fcc aluminum
functional: DFT (PBEsol)
elastic constant C44: 39.93 GPa
observed: C44 28.3 GPa (at room temperature, on a single crystal)

fcc copper
functional: DFT (PBE)
elastic constant C44: 78.29 GPa
Poisson's ratio ν_H in the Hill approximation: 0.338
polycrystalline longitudinal sound velocity: 4.846 km s⁻¹
transverse sound velocity v_t of the polycrystalline aggregate: 2.395 km s⁻¹
elastic-constant Debye temperature T_D: 349.9 K
observed: C44 75 GPa (from elastic measurements), Poisson's ratio 0.34 (polycrystal, 295 K), longitudinal speed of sound 4660 m/s (sheet, grade M-1, acoustic wave velocities), transverse speed of sound 2300 m/s (298 K), Debye temperature 343 K (compiled low-temperature limit)

Si2Sn (P3m1)
functional: DFT (PBE)
elastic constant C44: 38.11 GPa

Hg2CdTe3 (P3m1)
functional: Stillinger-Weber (force field)
elastic constant C44: 14.53 GPa
Poisson's ratio ν_H in the Hill approximation: 0.331
polycrystalline longitudinal sound velocity: 2.951 km s⁻¹
transverse sound velocity v_t of the polycrystalline aggregate: 1.483 km s⁻¹
elastic-constant Debye temperature T_D: 153.2 K

ordered Ge0.75Si0.25 (P-4m2)
functional: PET-OMAD-S (machine-learned potential)
elastic constant C44: 53.04 GPa
Poisson's ratio ν_H in the Hill approximation: 0.247
Vickers hardness predicted by an empirical model: 6.450 GPa
polycrystalline longitudinal sound velocity: 5.226 km s⁻¹
transverse sound velocity v_t of the polycrystalline aggregate: 3.031 km s⁻¹
elastic-constant Debye temperature T_D: 357.6 K

Al2MoO6 (P4_2/mnm)
functional: CHGNet 0.3.0 (machine-learned potential)
elastic constant C44: 89.85 GPa
Poisson's ratio ν_H in the Hill approximation: 0.291
polycrystalline longitudinal sound velocity: 8.057 km s⁻¹
transverse sound velocity v_t of the polycrystalline aggregate: 4.371 km s⁻¹
elastic-constant Debye temperature T_D: 674.7 K

Cd5ZnS3Se3 (P3m1)
functional: Stillinger-Weber (force field)
elastic constant C44: 31.91 GPa
Poisson's ratio ν_H in the Hill approximation: 0.265
polycrystalline longitudinal sound velocity: 4.577 km s⁻¹
transverse sound velocity v_t of the polycrystalline aggregate: 2.587 km s⁻¹
elastic-constant Debye temperature T_D: 292.2 K

Fe2Ni5Pt (P4/mmm)
functional: PET-OMat-S (machine-learned potential)
elastic constant C44: 130.4 GPa

cesium-I
functional: DFT (PBE)
elastic constant C44: 1.35 GPa
Poisson's ratio ν_H in the Hill approximation: 0.357
observed: C44 1.48 GPa (bcc, single crystal, 78 K), Poisson's ratio 0.295

Ge7Sn5 (P3)
functional: GFN1-xTB (tight binding)
elastic constant C44: 20.62 GPa

NiSi4V (R-3m)
functional: MACE-MPA-0 (machine-learned potential)
elastic constant C44: 86.82 GPa

ordered In0.4Ga0.6P (R3m)
functional: PET-OMat-S+D3(BJ) (machine-learned potential)
elastic constant C44: 33.60 GPa
Poisson's ratio ν_H in the Hill approximation: 0.276
Vickers hardness predicted by an empirical model: 5.798 GPa
polycrystalline longitudinal sound velocity: 5.299 km s⁻¹
transverse sound velocity v_t of the polycrystalline aggregate: 2.947 km s⁻¹
elastic-constant Debye temperature T_D: 347.1 K

ordered AlP0.75As0.25 (P-4m2)
functional: SevenNet-l3i5 (machine-learned potential)
elastic constant C44: 53.00 GPa
Poisson's ratio ν_H in the Hill approximation: 0.296
Vickers hardness predicted by an empirical model: 5.902 GPa
polycrystalline longitudinal sound velocity: 7.103 km s⁻¹
transverse sound velocity v_t of the polycrystalline aggregate: 3.822 km s⁻¹
elastic-constant Debye temperature T_D: 457.6 K

Fe4Sb2Zr3 (P-62m)
functional: MACE-MPA-0 (machine-learned potential)
elastic constant C44: 70.49 GPa
Poisson's ratio ν_H in the Hill approximation: 0.299
polycrystalline longitudinal sound velocity: 4.921 km s⁻¹
transverse sound velocity v_t of the polycrystalline aggregate: 2.636 km s⁻¹
elastic-constant Debye temperature T_D: 335.7 K

In (Fm-3m)
functional: RPBE
elastic constant C44: 7.05 GPa

AlAsNSb (P3m1)
functional: PET-OMat-S (machine-learned potential)
elastic constant C44: 9.43 GPa
Poisson's ratio ν_H in the Hill approximation: 0.396
polycrystalline longitudinal sound velocity: 4.223 km s⁻¹
transverse sound velocity v_t of the polycrystalline aggregate: 1.754 km s⁻¹
elastic-constant Debye temperature T_D: 214.5 K